Crystal	Space group	System	measured	Method	Remark	Result
TaNbC	No. 156	-	-	PBE	-	unit-cell parameter a 3.129 angstrom; cell length c 4.974 angstrom; theoretical density 11.26 g/cm³; avg. NN distance rNN 2.196 angstrom; mean interatomic distance between tantalum and its 3 nearest neighbouring atoms 2.194 angstrom
Mg3O2S	No. 164	-	-	PBEsol	-	electron effective mass m* 0.28 m0
ordered Hf0.5Zr0.5N	No. 187	-	-	MACE-MPA-0 (machine-learned potential)	-	ΔHf -1.7 eV per atom
GeSb2Se4	-	sheet, two layers, turned 180°, Se over a deeper Se	-	rev-vdW-DF2	-	unit-cell parameter a 3.997 angstrom; avg. NN distance rNN 2.787 angstrom; vertical height h between the lowest and highest atoms 23.78 angstrom; centre-to-centre interlayer spacing 13.29 angstrom
ScGe2SbS5	-	isolated sheet, bilayer, parallel stacking, S over S	-	r2SCAN+rVV10	-	interlayer binding energy of the bilayer 0.181 J/m²
GaS	-	isolated sheet, bilayer, parallel stacking, S over S	-	vdW-DF-cx	-	EA 3.9 eV
Cu3Sn	No. 194	-	Cu3Sn (Cmcm): volume = 14.29 Å³/atom (293 K, diffraction)	PBE	-	V/N 15 Å3/atom
ZrC	P63/mmc	-	ZrC (Fm-3m): volume = 12.98 Å³/atom (298 K, diffraction)	optB88-vdW	-	V/N 13 Å3/atom
RbKCl2	P4/mmm	2 + 2 superlattice	K0.5Rb0.5Cl (alloy, rock salt, Fm-3m): shear modulus = 8.34 GPa (300 K, Hill average from single-crystal constants, resonance), Poisson's ratio = 0.288 (300 K, Hill average from single-crystal constants, resonance), longitudinal speed of sound = 3.393 km/s (300 K, Hill average from single-crystal constants, resonance), transverse speed of sound = 1.851 km/s (300 K, Hill average from single-crystal constants, resonance), Debye temperature = 191 K (300 K, from elastic constants, Hill average from single-crystal constants, resonance)	RPBE	-	arithmetic mean of the Voigt and Reuss shear moduli 5.90 GPa; E_VRH 15.68 GPa; Poisson's ratio (Hill) 0.329; aggregate compressional wave velocity VP 3.059 km s⁻¹; transverse acoustic velocity vT in polycrystalline form 1.546 km s⁻¹; Debye characteristic temperature from elastic data 161.1 K
MoSeTe	-	isolated sheet, bilayer, 180° twist, Te on top of Mo	-	vdW-DF	-	interlayer binding energy of the bilayer 0.264 J/m²
SnS2	-	isolated sheet	-	LDA	-	ΔHf -0.5 eV per atom
Fe2Pt3PdNi2	Pmm2	-	-	PBEsol	-	electronic density of states near the Fermi level (within about 0.4 eV) 0.938 states/eV per atom; spin polarisation of the electronic states near the Fermi level -47.01 %; maximum local spin moment 3.222 Bohr magnetons
In2Al2SbAsP2	No. 25	(3,3) superlattice	-	PET-OMat-S (machine-learned potential)	-	V/N 26 Å3/atom
Sc2TaNbRu2Fe2	No. 28	(2,2) superlattice	-	PBEsol	-	ΔHf -0.4 eV per atom
PdPtNi2Zn4	Pmmm	1 + 1 superlattice	-	PBE	-	mean interatomic distance between platinum and its 12 nearest neighbouring atoms 2.709 angstrom
CoCuAl	No. 156	-	-	SCAN	-	electronic density of states near the Fermi level (within about 0.4 eV) 0.450 states/eV per atom; spin polarisation of the electronic states near the Fermi level -19.58 %; maximum local spin moment 1.564 Bohr magnetons
Mg4S2SeTe	No. 6	-	-	PET-MAD-S 1.6 (machine-learned potential)	-	ΔHf -1.5 eV per atom
LaCeCu2Sn2	No. 187	(2,2) superlattice	-	SevenNet-0 (machine-learned potential)	-	ΔHf -0.5 eV per atom
PdBrCl	No. 9	(1,1) superlattice	-	LDA	doubtful: it includes the strain energy of another functional's geometry	ΔHf -0.6 eV per atom
BiSbSeTe2	-	sheet, two layers, parallel, Te over Se	-	PBE+D3(BJ)	-	unit-cell parameter a 4.227 angstrom; avg. NN distance rNN 3.013 angstrom; vertical height h between the lowest and highest atoms 17.07 angstrom; centre-to-centre interlayer spacing 9.912 angstrom
RbAu3PBr	No. 156	-	-	PBE	-	ΔHf -0.4 eV per atom
ordered NiGe0.25Si0.75	No. 6	-	-	r2SCAN	-	electronic density of states near the Fermi level (within about 0.4 eV) 0.263 states/eV per atom
HfSe2	-	isolated sheet	-	optB86b-vdW	-	E_vac − E_VBM 6.5 eV
GeSSe	No. 156	-	-	PET-MAD-S 1.6+D3(BJ) (machine-learned potential)	-	V/N 21 Å3/atom